Calculations on RbScMnCl6 (P312, trigonal) with MACE-MPA-0 (machine-learned potential) yield a C44 of 0.84 GPa, a νH of 0.431, a longitudinal wave velocity of the polycrystalline aggregate of 3.130 km/s, an aggregate shear-wave velocity VS of 1.089 km/s and a θD from the mean sound velocity of 113.2 K.
Calculations on TiRuNiAl (F-43m, cubic) (constrained to the TiRuRhAl lattice) with HSE yield a theoretical Eg of 0.00 eV.
Calculations on ZrTiMoLi (F-43m) with LDA yield a ΔEf of 0.08 eV/atom.
Calculations on In2AlPSb2 (P3m1) with optB86b-vdW yield a theoretical Eg of 0.00 eV.
Calculations on Al4NP3 (Amm2, orthorhombic) (+1.5% (001) biaxial strain, out-of-plane dimension fixed) with HSE yield a theoretical direct band gap of 0.355 eV.
With mBEEF, we obtain for InAlPAs (P2221, orthorhombic) a ΔEf of -0.50 eV/atom.
With PET-OMAD-S (machine-learned potential), we obtain for In2Ga2AsP3 (P3m1, trigonal) a ΔEf of -0.24 eV/atom.
Calculations on CaZn2AlSi (I-4m2, tetragonal) with GGA-PBEsol yield a density of states within about 0.2 eV of the Fermi energy of 0.183 states/eV per atom, a ħω_p (directional average) of 4.940 eV, a basal-plane Drude plasma energy ħω_p of 5.907 eV, a free-carrier plasma energy in the c direction of 1.849 eV, a mean ρ0 × λ over crystal directions of 20.68 10⁻¹⁶ Ω m² and a ρλ figure of merit for basal-plane transport of 14.59 10⁻¹⁶ Ω m².
Calculations on MgHfO3 (magnesium hafnate) (R3c, rhombohedral) with r²SCAN yield a ΔEf of -3.44 eV/atom.
Calculations on SrGdO4 (Cm, monoclinic) with MACE-MPA-0 (machine-learned potential) yield a volume of 15.6 Å³ per atom.
With r²SCAN+rVV10, we obtain for SrCaS2O8 (P-3m1, trigonal) an electron effective mass m* of 0.69 m0.
With N12-SX, we obtain for MgZn3O4 (P-4m2, tetragonal) (+3% (001) biaxial strain, out-of-plane dimension fixed) a theoretical Eg of 2.93 eV. In experiments on Mg0.25Zn0.75O (alloy, wurtzite, P63mc), the band gap is 3.8 eV (film, 300 K, optical absorption).
Calculations on 1T-HfSe2 (P-3m1) (at 2 GPa) with LDA (remark: doubtful: the gap is so narrow that the bands may be crossed or inverted) yield a theoretical direct band gap of 1.160 eV. Measurements on HfSe2 (1T, P-3m1) at ambient pressure find a smallest direct gap of 2.02 eV (reflectivity).
With SevenNet-0 (machine-learned potential), we obtain for HgTe (P42/mnm) (+1% biaxial strain in the (001) plane) an energy relative to the unstrained structure of 0.758 meV atom⁻¹ and an average in-plane stress (tensile positive) of 0.313 GPa.
Calculations on Hf3TaRh4 (Cm) with PET-OMat-S (machine-learned potential) yield a bulk modulus B of 187 GPa.
Calculations on zincblende beryllium sulphide (F-43m, cubic) (+2% (110) biaxial strain) with HSE yield a theoretical direct band gap of 6.427 eV.
Calculations on Tl2PbBr2I2 (C2/m, monoclinic) with HSE yield a theoretical Eg of 2.86 eV.
Calculations on RuPSe (P21/c, monoclinic) (+1.5% (001) biaxial strain) with HSE yield a theoretical Eg of 1.07 eV.
With r²SCAN, we obtain for InGa2PSb2 (I-4m2, tetragonal) (constrained to the InGa2PAs2 lattice) a ⟨dNN⟩ of 2.442 Å and an average of the 4 shortest interatomic distances from the Sb site of 2.571 Å.
Calculations on Li2AgAuTiS4 (I222, orthorhombic) with GGA-PBEsol yield a bulk modulus B of 36 GPa.
Calculations on Pb4CdHgS4Se2 (P1, triclinic) with PET-OMat-S (machine-learned potential) yield a ΔEf of -0.44 eV/atom.
With r²SCAN+rVV10, we obtain for Hf3VCN2 (I4mm) a volume of 12.6 Å³ per atom.
With MS0, we obtain for Sr2LuPO6 (Fm-3m, cubic) a volume of 11.9 Å³ per atom.
With r²SCAN, we obtain for SnGe2STe2 (P3m1) (at 1 GPa) (remark: without LO-TO splitting) a highest phonon wavenumber at q = 0 (without LO–TO splitting) of 220 cm^-1.